r²SCAN run on keithconnite (Pd20Te7), interstitial hydrogen (H_i) finished: binding energy of one added H atom = -0.22 eV, volume that one added H atom takes up = 5.9 Å³, change of the cell's net moment with one H atom added = 0.00 μB
the study of doping limits (r2SCAN, against HSE06's band edges) run on Zn3SeS2 [Cc, monoclinic] finished: n-type doping limit below the conduction-band bottom = 0.03 eV, p-type doping limit above the valence-band top = -0.32 eV
r2SCAN+rVV10 run on MnP-type RhAs finished: bulk modulus = 179 GPa
GGA-PBEsol run on In3Te2Se2 [R-3m, rhombohedral] finished: density = 6.56 g/cm³, energy above competing phases = 27 meV/atom, states at Fermi level = 0.18 per eV per atom
r2SCAN+U run on Y16Mo15O44(AsO4) [P-1], (110) surface (remark: may be polar) finished: surface energy = 1.67 J/m2
r2SCAN, for its lowest face run on Ti3Sn7O20 [Cmmm, orthorhombic] finished: surface energy = 1.04 J/m², ionisation energy of the face = 7.60 eV
r²SCAN run on orthorhombic PdSe2 finished: volume = 23.1 Å³/atom [measured: volume 21.20 Å³/atom (diffraction)]
r²SCAN run on CaMg4Zn2 [I4/mmm] finished: bulk modulus = 40 GPa